With MS-PBEl, we obtain for Y3Cd2Ag (space group P4/mmm) a density of states within about 0.2 eV of the Fermi level of 0.745 states/eV per atom.

Calculations on Al<sub>2</sub>ScSi (space group I-4m2) with TPSS yield a density of states within about 0.2 eV of the Fermi level of 0.340 states/eV per atom and a mean Fermi velocity of 6.364 10⁵ m/s.

Calculations on Ta<sub>2</sub>ZrC (space group Cmmm) (+1% biaxial strain in the (001) plane) with vdW-DF-cx yield a density of states within about 0.2 eV of the Fermi level of 0.519 states/eV per atom, a mean Fermi velocity of 3.577 10⁵ m/s, an energy relative to the unstrained cell of 4.319 meV/atom and a mean in-plane stress, positive in tension of 4.282 GPa.

With HISS+SOC, we obtain for Ta<sub>3</sub>MgC (space group Pm-3m) a density of states within about 0.2 eV of the Fermi level of 0.362 states/eV per atom.

Calculations on NiSi2 (space group Fm-3m) (+1% uniaxial strain along [110]) with PBEsol yield a density of states within about 0.2 eV of the Fermi level of 0.298 states/eV per atom, a mean Fermi velocity of 6.550 10⁵ m/s, a Drude plasma energy (mean over directions) of 5.547 eV, a resistivity times mean free path, ρλ (mean over directions) of 12.80 10⁻¹⁶ Ω m², an energy relative to the unstrained cell of 0.460 meV/atom and a uniaxial stress, positive in tension of 1.348 GPa. In the lab, unstrained NiSi2 (Fm-3m) shows a plasma energy of 4.6 eV (Drude fit to optical constants).

With rVV10, we obtain for NbW<sub>3</sub>C<sub>4</sub> (space group Cmm2) a density of states within about 0.2 eV of the Fermi level of 0.392 states/eV per atom.

Calculations on AlGa<sub>3</sub>N<sub>3</sub>As (space group Pm) (+2.4% biaxial strain in the (001) plane, other dimensions held) with vdW-DF-cx yield a density of states within about 0.2 eV of the Fermi level of 0.050 states/eV per atom.

Calculations on Y2ZnIn (space group Fm-3m) with LDA yield a density of states within about 0.2 eV of the Fermi level of 0.766 states/eV per atom and a mean Fermi velocity of 3.081 10⁵ m/s.

With HSE06+D3(BJ), we obtain for V<sub>2</sub>ZrS<sub>3</sub>Se<sub>3</sub> (space group P3m1) a density of states within about 0.2 eV of the Fermi level of 0.211 states/eV per atom, a spin polarisation near the Fermi level of 74.77 % and a largest spin moment on one atom of 1.232 μB.

With PBEsol, we obtain for Ca2Al3 (space group Immm) a density of states within about 0.2 eV of the Fermi level of 0.631 states/eV per atom, a shear modulus (Hill average) of 29.82 GPa, a Young's modulus (Hill average) of 74.20 GPa, a Drude plasma energy (mean over directions) of 4.886 eV, a resistivity times mean free path, ρλ (mean over directions) of 13.89 10⁻¹⁶ Ω m² and a Poisson's ratio (Hill average) of 0.244.

Calculations on Pt3Ag2Cu (space group P-3m1) (+2% uniaxial strain along [11-20], other dimensions held) with HSE12s yield a density of states within about 0.2 eV of the Fermi level of 0.314 states/eV per atom, an energy relative to the unstrained cell of 5.549 meV/atom and a uniaxial stress, positive in tension of 5.759 GPa.

Calculations on Ga<sub>3</sub>Co<sub>2</sub>Mn (space group P4/mmm) (-2.4% biaxial strain in the (110) plane) with LDA yield a density of states within about 0.2 eV of the Fermi level of 0.466 states/eV per atom, a spin polarisation near the Fermi level of -9.55 % and a largest spin moment on one atom of 2.260 μB.

Calculations on Mg<sub>2</sub>Si (space group P-62m) with PBEsol+D3 yield a density of states within about 0.2 eV of the Fermi level of 0.242 states/eV per atom.

With r2SCAN, we obtain for Pd<sub>2</sub>Pt (space group Cmcm) (-4.5% uniaxial strain along [001]) a density of states within about 0.2 eV of the Fermi level of 1.691 states/eV per atom, an energy relative to the unstrained cell of 5.277 meV/atom and a uniaxial stress, positive in tension of -2.320 GPa.

Calculations on AlAu<sub>2</sub>Pt (space group I-4m2) with HSE06 yield a density of states within about 0.2 eV of the Fermi level of 0.241 states/eV per atom and a mean Fermi velocity of 10.95 10⁵ m/s.

Calculations on 2H-NbSe<sub>2</sub> (space group P6<sub>3</sub>/mmc) (+4.5% biaxial strain in the (0001) plane) with LDA yield a density of states within about 0.2 eV of the Fermi level of 1.031 states/eV per atom, an energy relative to the unstrained cell of 47.63 meV/atom and a mean in-plane stress, positive in tension of 7.741 GPa.

With r2SCAN, we obtain for Y<sub>4</sub>AsP<sub>2</sub>Se (space group P2/m) (+1.5% biaxial strain in the (001) plane, other dimensions held) a density of states within about 0.2 eV of the Fermi level of 0.216 states/eV per atom, an energy relative to the unstrained cell of 6.681 meV/atom and a mean in-plane stress, positive in tension of 2.918 GPa.

Calculations on VWAl (space group I4mm) with HSE06 yield a density of states within about 0.2 eV of the Fermi level of 0.322 states/eV per atom and a mean Fermi velocity of 4.266 10⁵ m/s.

With HSE06, we obtain for SnIrHf (space group F-43m) a density of states within about 0.2 eV of the Fermi level of 0.951 states/eV per atom and a mean Fermi velocity of 3.570 10⁵ m/s.

With PBEsol, we obtain for CuTa<sub>4</sub> (space group Fmmm) a density of states within about 0.2 eV of the Fermi level of 1.010 states/eV per atom, a shear modulus (Hill average) of 54.71 GPa, a Young's modulus (Hill average) of 150.2 GPa, a Poisson's ratio (Hill average) of 0.373, a longitudinal speed of sound in a polycrystal of 4.123 km/s and a transverse speed of sound in a polycrystal of 1.858 km/s.

Calculations on ordered Hf<sub>0.5</sub>Ti<sub>1.5</sub>MoPt (space group I4mm) (+2.4% biaxial strain in the (110) plane) with vdW-DF2 yield a density of states within about 0.2 eV of the Fermi level of 0.680 states/eV per atom, an energy relative to the unstrained cell of 13.17 meV/atom and a mean in-plane stress, positive in tension of 5.200 GPa.

Calculations on Sn<sub>3</sub>CdO<sub>4</sub> (space group Amm2) (+2% biaxial strain in the (001) plane) with v2-sregTM yield a density of states within about 0.2 eV of the Fermi level of 0.040 states/eV per atom.

Calculations on ZnAg<sub>2</sub>Au (space group P4/mmm) with HISS yield a density of states within about 0.2 eV of the Fermi level of 0.278 states/eV per atom and a mean Fermi velocity of 11.63 10⁵ m/s.

With r2SCAN, we obtain for HfTi2Re (space group Immm) a density of states within about 0.2 eV of the Fermi level of 0.870 states/eV per atom and a mean Fermi velocity of 2.914 10⁵ m/s.